Calculated properties

compound	symmetry	system	theory	cell volume per atom [Å³ per atom]	lab value
HfS$_{2}$	R-3m	at 1.5 GPa	vdW-DF2	24	-
TaV$_{3}$Si$_{2}$C$_{2}$	P3m1	-	r²SCAN	12	-
Al$_{3}$BSb$_{4}$	Pmm2	-	SCAN	26	-
Hf$_{3}$S$_{4}$Te$_{2}$	C2/m	-2% biaxial strain in the (100) plane	r2SCAN+D3(BJ)	26	-
Mg$_{4}$Zn$_{2}$S$_{4}$TeSe	Cm	-	LDA	23	-
Ga$_{5}$Al$_{3}$Sb$_{8}$	P3m1	-	r²SCAN	29	-
BiSI	P3m1	-	HSE06+D3(BJ)	31	BiSI (Pnma): volume = 29.62 Å³/atom (diffraction)
TaP	I41md	-2.4% uniaxial strain along [110]	revTPSS	15	-
NbSn$_{3}$S$_{8}$	P-3m1	-	rVV10	23	-
Sr$_{2}$PtH$_{4}$	I4/mmm	+2% biaxial strain in the (001) plane	LDA+SOC	14	-
CoInSi	P21/m	+1% biaxial strain in the (010) plane	PBEsol	15	-
Na$_{3}$LuCl$_{6}$	R3	-	WC	26	-
BaSrMo2O8	Pm	+1.6% biaxial strain in the (100) plane	PET-OMAD-S (machine-learned potential)	16	-
IrCu$_{3}$Al$_{2}$	Cmmm	-	r2SCAN+rVV10	13	-
CsSrBr3	Pnma	-	r2SCAN+rVV10+SOC	38	-
Fr$_{2}$TlInCl$_{6}$	Fm-3m	-	PBEsol+SOC	33	-